Computed values

crystal  space group  case  method  remark  result  measured
RbLiZnF6  P312  +1.5% uniaxial strain along [0001]  DFT-PBEsol  without LO-TO splitting  highest-frequency Γ mode without LO–TO splitting 462 cm^-1  -
LuZr3N4  Pm-3m  -  DFT (LDA)  -  lowest zone-center optical phonon frequency (negative if imaginary) 175.2 cm^-1  -
As2In5N2P  Imm2  -  DFT-PBEsol  -  formation energy 0.01 eV atom⁻¹  -
CaMgP2Sr  Cmc21  -  DD-r2SCANH  -  calculated bandgap 2.19 eV  -
Co5MnPt2  I4/mmm  -  MS-B86bl  doubtful: it includes the strain energy of another functional's geometry  formation energy -0.20 eV atom⁻¹  -
AsGa8N7  P3m1  -  PET-OMat-S (machine-learned potential)  -  directionally averaged lattice thermal conductivity κL at 300 K 38.60 W/m-K; κ_lat ⊥ c at 300 K 37.44 W/m-K; phonon thermal conductivity along the c-axis at 300 K 40.92 W/m-K; mean κ_lat of the monoisotopic crystal at T = 300 K 40.85 W/m-K  -
BaO6RaSnZr  F-43m  -  DFT-PBEsol  -  cell volume per atom 14.5 Å³ per atom  -
stannite Cu2ZnSiTe4  I-42m  +1.5% uniaxial strain along [110], other dimensions held  DFT-r2SCAN  -  lowest zone-center optical phonon frequency (negative if imaginary) 57.73 cm^-1  -
AlGe2InLa  P3m1  -  WC  -  electronic density of states near the Fermi level (within about 0.2 eV) 0.395 states/eV per atom  -
CaPtPb2O6  Cmmm  at 7.5 GPa  DFT-PBEsol  -  cell volume per atom 13.4 Å³ per atom  -
GeSiW  I4mm  -  BEEF-vdW  -  formation energy -0.06 eV atom⁻¹  -
Au6Pd  P4/mmm  -  LDA (VWN)  -  electronic density of states near the Fermi level (within about 0.2 eV) 0.310 states/eV per atom  -
CTiZr3  Pm-3m  -  DFT-HSE06  -  B0 138 GPa  -
ScSiY  P4/nmm  -  vdW-DF-cx  -  cell volume per atom 22.2 Å³ per atom  -
CdPSbSr2  Cmc21  lattice parameters set to Sr2CdAsSb values  DFT-r2SCAN  -  lowest zone-center optical phonon frequency (negative if imaginary) 51.10 cm^-1  -
skippenite (Bi2Se2Te)  R-3m  (0001) biaxial strain, ε = -1.5%  DD-r2SCANH  -  calculated direct band gap 1.301 eV  unstrained Bi2Se2Te (alloy, R-3m): band gap 0.25 eV (ARPES at 10-80 K)
Fe3GaGe2  Cmmm  -  DFT-PBEsol  -  cell volume per atom 13.9 Å³ per atom  -
As4Cs2Mg3Si  C222  -  DFT-PBEsol  doubtful  mean clamped-ion dielectric constant 7.564; direction-averaged n(0) 2.750  -
AlB2N3  P3m1  uniaxial strain ε = +0.5% along [11-20]  PBEsol on HSE06 bands + SOC  -  one-third of the trace of the electron mobility tensor at 300 K 347.1 cm² V⁻¹ s⁻¹; electron mobility μe in the loading direction at T = 300 K 309.1 cm² V⁻¹ s⁻¹; average electron mobility perpendicular to the stress at 300 K 366.1 cm² V⁻¹ s⁻¹; hole mobility μh at 300 K (averaged over directions) 42.12 cm² V⁻¹ s⁻¹; hole mobility parallel to the applied stress at 300 K 46.30 cm² V⁻¹ s⁻¹; average hole mobility perpendicular to the stress at 300 K 40.03 cm² V⁻¹ s⁻¹  -
Y10ZnIn  I4/mmm  -  DFT-PBEsol  -  cell volume per atom 28.7 Å³ per atom  -
Cd2HgMgSe4  Pmm2  -  DFT-PBEsol  -  electron effective mass 0.06 mₑ  -
CsI12Pb4Rb3  Pm  -  MACE-MPA-0 (machine-learned potential)  -  polycrystalline transverse sound velocity 0.971 km s⁻¹; Debye temperature (elastic) 89.56 K  -
Br3Cl3GeNaSc  P1  -  PET-MAD-S 1.6 (machine-learned potential)  -  cell volume per atom 28.0 Å³ per atom  -
SnZr  Cmcm  -  DFT-r2SCAN  -  calculated density 7.537 g cm⁻³; mean nearest-neighbor separation 2.889 Å; unit-cell parameter a 4.085 Å; unit cell dimension b 10.74 Å; c-axis length 4.218 Å; average distance from the Sn site to its 9 nearest neighbors 3.016 Å  -